Simulation summary

With PET-OMat-S (machine-learned potential), we obtain for V2IrC [R3m] (+1% uniaxial strain along [11-20], other dimensions held) a total energy per atom referenced to zero strain of 1.650 meV atom⁻¹ and a uniaxial stress (tension positive) of 4.426 GPa.
Calculations on Ag2Au2SnSb [P4mm] with r2SCAN yield an electronic density of states near the Fermi level (within about 0.2 eV) of 0.301 states/eV per atom.
Calculations on YSeF [P-6m2] with PBEsol yield an orientationally averaged electronic relative permittivity ε_r,∞ of 6.788 and an orientationally averaged refractive index in the long-wavelength limit of 2.605.
With HSE06, we obtain for Ta7Al [Cmmm] (in the unit cell of V7Al) a theoretical E_gap of 0.00 eV.
With GW (G0W0 from r2SCAN), we obtain for NaInS2 [I-42d] a theoretical E_gap of 3.64 eV. As measured, NaInS2 (R-3m) has a band gap of 2.3 eV.
With LDA, we obtain for MgZn3S4 [P-43m] (under biaxial strain of -1.5% in the (001) plane) a theoretical E_gap of 2.35 eV. Experiment gives Zn0.75Mg0.25S (alloy, P63mc) a band gap of 3.95 eV (film, 300 K, optical transmission).
Calculations on Cd3Zn3S2Te4 [Cm] (under biaxial strain of +1% in the (001) plane) with HSE06 yield a cell length a of 22.79 Å, a unit-cell edge length b of 4.357 Å, a unit-cell parameter c of 7.042 Å, a mass density of 5.263 g/cm3, a mean nearest-neighbor separation of 2.560 Å and a shortest bond length from S to its first coordination sphere of 2.380 Å.
With PBEsol, we obtain for CsKCa2As2 [P4mm] (in the unit cell of CsKCa2P2) (remark: without LO-TO splitting) a highest optical phonon frequency at Γ of 237 cm^-1.
With HSE06, we obtain for La2CaAl [P4mm] a ΔE_f of -0.14 eV/atom.
Calculations on ZrAsP [P4/nmm] with PBEsol yield an electronic density of states near the Fermi level (within about 0.2 eV) of 0.374 states/eV per atom, an arithmetic mean of the Voigt and Reuss shear moduli of 53.91 GPa, a Hill-averaged Young's modulus of 142.0 GPa, a second-order elastic constant C11 of 196.6 GPa, a second-order elastic constant C12 of 95.54 GPa and a second-order elastic constant C13 of 81.43 GPa.
Calculations on HfCo2In [Fm-3m] with MS2 yield a ΔE_f of -0.42 eV/atom.
With PET-OMAD-S+D3(BJ) (machine-learned potential), we obtain for monoclinic HfO2 a mean phonon thermal conductivity κ_ph at a temperature of 300 K of 14.15 W/m-K and a Tr(κ_L)/3 at 300 K with zero isotopic mass variance of 14.21 W/m-K. In the lab, it shows a thermal conductivity of 1.14 W/(m K) (monoclinic).
Calculations on Nb3AuN [Pm-3m] with LDA yield a V/N of 14.6 Å3/atom.
Calculations on Ir5Al4Ge [P4/mmm] (+2% uniaxial strain along [110], other dimensions held) with HSE06 yield a theoretical E_gap of 0.00 eV.
Calculations on ScHfW4 [F-43m] with r2SCAN yield an electron-phonon interaction constant lambda of 0.222 and an electron mean free path λ (300 K) of 9.442 nm.
With PBEsol, we obtain for half-Heusler HfPtGe a CBM effective mass of 1.00 m_e.